Formula	Space group	Case	observed	Method	Remark	Result
Y2O2(O2)	C2/m	-	Y2O2(O2) (P21/c): volume 17.16 Å³/atom (diffraction)	r²SCAN+rVV10	-	volume 13 Å3/atom
orthorhombic Co1 Re1 Y1	Imma, orthorhombic	-	-	r²SCAN, Reuss's bound at 300 K	-	BR (300 K, r2SCAN) 138.2 GPa
rhombohedral Cs1 Cu1 Nd1 Te3(01-18) slab	R3m, rhombohedral	-	-	r²SCAN+rVV10	-	surface energy per unit area 0.4 J m-2
orthorhombic Ge7 Ir2 Si2 V2(010) slab	Imm2, orthorhombic	-	-	DFT-r2SCAN	-	work function 4.6 eV
cubic Au2 B1 Zr4(311) slab	Fd-3m, cubic	-	-	DFT-PBEsol	-	surface energy per unit area 1.9 J m-2
rhombohedral Ga1 Ge2 Sb1 Te6	R3, rhombohedral	-	-	DFT-HSE06	-	theoretical minimum direct energy gap 1.18 eV
rhombohedral Co1 Ga4	R-3m, rhombohedral	-	-	DFT-r2SCAN	-	magnetization M 0.0 μ_B/atom
α-quartz silica	P3221, trigonal	temperature: 600	-	DFT-r2SCAN	-	lattice thermal conductivity along the most conductive direction at 600 K (BTE, r2SCAN) 3.95 W/(m·K); directionally averaged lattice thermal conductivity κl at 600 K for a monoisotopic composition (Peierls–Boltzmann equation, r2SCAN) 3.02 W/(m·K); r2SCAN BTE 4ph share of heat-carrying phonon scattering at T = 600 K 39.0 %; MFP below which phonons contribute 50% of κ_lat at 600 K (r²SCAN, BTE) 2.0 nm; BTE-calculated LTC along the a axis at 600 K using r2SCAN 2.55 W/(m·K); lattice thermal cond. κ_latt ∥ b (T = 600 K, r2SCAN, Boltzmann eq.) 2.55 W/(m·K)
orthorhombic Cr1 Mg1 N8 Sc3 Zr3	Pmmm, orthorhombic	-	-	DFT-r2SCAN	-	optical transmission window width above the lowest-energy plasmon 0.02 eV; energy width of the hyperbolic regime 0.00 eV; CIELAB chroma C*ab 13; perceptual lightness L* 44; CIELAB a* 2; CIELAB b* -13
rhombohedral gallium(II) sulfide	R-3m, rhombohedral	-	GaS (P63/mmc): formation enthalpy -209.3 kJ/mol (298 K)	HSEsol	-	formation energy per atom -0.8 eV atom⁻¹
orthorhombic Hf1 Pd1 Zr2	Cmcm, orthorhombic	-	-	PBEsol, from the Fermi surface	-	mean free-carrier plasma frequency ωpl 2.53 eV
orthorhombic Ni1 Pd2 Ti1	Cmcm, orthorhombic	-	-	DFT-r2SCAN	-	shear modulus of elasticity 92 GPa; E-modulus 239 GPa
tetragonal ordered Hg0.5Cd0.5Te	P-4m2, tetragonal	-	-	HSE06, on the structure from r²SCAN+rVV10, of the electrons alone, at long wavelengths	-	HSE06 birefringence 0.025; index of refraction calculated with HSE06 3.028
Ba2MoO5	Pna21	-	-	DD-RSH-CAM with spin-orbit coupling	-	theoretical DD-RSH-CAM minimum direct gap minus fundamental gap 0.06 eV
tetragonal Cd1 In2 P4 Pb1(121) slab	I-4, tetragonal	-	-	r²SCAN+rVV10	-	surface energy per unit area 0.8 J m-2
cubic Nb3 Re1	Pm-3n, cubic	-	-	r²SCAN, intrinsic part, bands filled at 300 K	-	intrinsic spin Hall conductivity calculated with r²SCAN -312 ħ/e S/cm; σSH (r2SCAN, spin ∥ spin current) 0 ħ/e S/cm
orthorhombic Ca1 O6 Pt3	Immm, orthorhombic	-	-	DFT-r2SCAN	-	shear modulus of elasticity 83 GPa; E-modulus 219 GPa
orthorhombic Al2 Os1	Fddd, orthorhombic	-	-	HSEsol	-	theoretical electronic band gap 1.1 eV
orthorhombic C1 F6 Hf2 N2	I222, orthorhombic	-	-	r²SCANh	-	formation energy per atom -3.0 eV atom⁻¹
Cu2S	Pbcn	-	Cu2S (phase not stated): formation enthalpy -79.5 kJ/mol	DFT-HSE06	-	formation energy per atom -0.2 eV atom⁻¹
TiSnCl6	R-3	(11-20) surface	-	r²SCAN+rVV10	perhaps lowered by a distortion	surface energy per unit area 0.2 J m-2
tetragonal lutetium tetraboride	P4/mbm, tetragonal	-	-	DFT-r2SCAN	-	transport spin polarization (negative if minority spins dominate) 0.00 %; smallest principal plasma frequency 2.99 eV; maximum plasma frequency over all directions 4.27 eV; resistivity–mean free path product 30.2 10⁻¹⁶ Ω m²; ρλ along the best axis 20.4 10⁻¹⁶ Ω m²; ρλ along the worst axis 39.9 10⁻¹⁶ Ω m²
monoclinic Ho1 O6 Rh3	C2/m, monoclinic	-	-	DFT-r2SCAN	4f moments left out	magnetization M 0.0 μ_B/atom
Zr4CN3	Pm-3m	(100) surface	-	DFT-r2SCAN	-	surface energy per unit area 1.6 J m-2
hexagonal Be1 Si1 Zr1	P63/mmc, hexagonal	-	-	phonons alone in r²SCAN, at 300 K	-	electron λ_mfp (300 K, r2SCAN) 31.4 nm
monoclinic Al1 Ba1 Ga1 N2 Na2 O2	P2/m, monoclinic	-	-	DFT (LDA)	-	volume 13 Å3/atom
trigonal As2 Ca1 Ga1 Si5 Zn1	P-3m1, trigonal	temperature: 300, mass of: Ca, mass: 173.1	-	Boltzmann equation in r²SCAN, with Ca's mass set to 173.1	-	coherence fraction κC/(κP + κC) at room temperature from r2SCAN BTE calculations with one element's mass modified 2.15 %; r2SCAN BTE 4ph share of heat-carrying phonon scattering at room temperature with mass substitution on one element 11.5 %; Λ50 at room temperature (phonon BTE, r2SCAN, mass of one element changed) 29.3 nm; a-axis lattice thermal conductivity κ_lat at room temperature with mass substitution on one element (r2SCAN, phonon BTE) 15.13 W/(m·K); κl,b (300 K, BTE, r2SCAN, mass substitution on one element) 15.13 W/(m·K); κph ∥ c (300 K, phonon BTE, DFT-r2SCAN, modified mass for one element) 2.16 W/(m·K)
T′-lanthanum cuprate	I4/mmm, tetragonal	-	La2CuO4 (Cmce): bulk modulus 113 GPa (single crystal, 297 K, from the measured stiffnesses, resonant ultrasound)	r²SCAN+U	-	bulk modulus K 139 GPa
rhombohedral Ba2 O8 Sn3	R-3m, rhombohedral	temperature: 300	-	Boltzmann equation in PET-MAD, on a structure that the potential relaxed and DFT didn't	-	directionally averaged lattice contribution to the thermal conductivity at room temperature (MLFF + BTE) 8.24 W/(m·K); maximum directional lattice thermal conductivity κ_lat at room temperature (BTE with MLIP force constants) 9.13 W/(m·K); min. principal κL (300 K, BTE, MLIP) 6.46 W/(m·K); κL,max/κL,min at room temperature (MLIP, BTE) 1.41; MLIP-BTE average κ_lat at room temperature with no isotope scattering 8.32 W/(m·K); avg. phonon linewidth/frequency (300 K, BTE, ML potential) 1.40 %
tetragonal chromium dioxide	I4/m, tetragonal	-	CrO2 (P42/mnm): saturation magnetisation 0.616 T (298 K)	r²SCAN+rVV10	-	maximum on-site magnetic moment 1.79 Bohr magnetons; magnetization 0.68 T; magnitude of the spin polarisation of the Fermi-level density of states 100 %; energy change from FM to the most stable non-FM ordering 50 meV per magnetic atom
SrCaYInTe4	P2/m	-	-	HSEsol	-	theoretical minimum direct energy gap 1.51 eV; mass per unit volume 5.23 g cm⁻³; formation energy with respect to competing phases 26 meV per atom
CsGeSe2	C2/m	-	-	r²SCAN+rVV10	-	formation energy per atom -0.8 eV atom⁻¹